1. zirconium monosulfide(100) slab [P4/nmm], 8.9 Å film: LDA work function 3.15 eV
2. Al6SbPAs4 [Cm]: PBEsol atomic volume 23.4 A^3/atom
3. Ti5Si4 [P4_12_12]: N12 (remark: doubtful: it includes the strain energy of another functional's geometry) heat of formation -1.04 eV atom⁻¹; vs observed: formation enthalpy = -0.814 eV/atom (direct reaction calorimetry)
4. Mo3VSeTe7 [P3m1], bismuth-on-tellurium substitution (Bi_Te) (site 6 of 7), 1 in 21: r2SCAN net spin magnetisation per cell 4 μ_B, maximum local spin moment 1.531 μ_B
5. CaAg2Zn9 [C2/m], neutral zinc monovacancy (V_Zn) (site 3 of 3), 36-atom cell, from the pure elements: PBEsol (remark: doubtful: a label or description may not fit the structure that was computed) E_form 0.26 eV
6. Sr4CaB3N6 [Im-3m]: HSE06 density of states within about 0.4 eV of the Fermi energy 0.332 states/eV per atom
7. Tb2NiAs2 [P6_3/mmc], silver-on-nickel substitution (Ag_Ni), 1 in 6: r2SCAN substitution energy E_sub 0.91 eV
8. TaRhNiCu [I-4m2]: SevenNet-l3i5 (machine-learned potential) atomic volume 13.8 A^3/atom
9. Mg2ZrRh(100) slab [I4/mmm], 8.6 Å film: PBEsol density of states within about 0.2 eV of the Fermi energy 0.762 states/eV per atom
10. Co2PtPd(110) slab [P4/mmm], 3.7 Å film: PBEsol work function 5.12 eV
11. Zr2Si2TeSe [P4mm]: HSE06 elastic stiffness constant C33 39.33 GPa, elastic stiffness constant C44 55.96 GPa, polycrystalline Poisson's ratio ν (Hill average) 0.154
12. AuSnBi [F-43m]: r²SCAN+SOC atomic volume 27.3 A^3/atom
13. Ba3Ga4Si2 [C2/m]: r2SCAN density of states within about 0.4 eV of the Fermi energy 0.419 states/eV per atom
14. ZrTiSe3Te [P3m1], neutral tellurium monovacancy (V_Te), 54-atom cell: HSE06+D3(BJ) density of states within about 0.4 eV of the Fermi energy 0.263 states/eV per atom
15. Ti3Ga2N [P4_132]: PET-MAD-S 1.6 (machine-learned potential) atomic volume 13.3 A^3/atom
16. Ga2Se2Te [I4_1md], tin-on-tellurium substitution (Sn_Te), 1 in 8: PET-OMAD-S (machine-learned potential) substitution energy E_sub 1.60 eV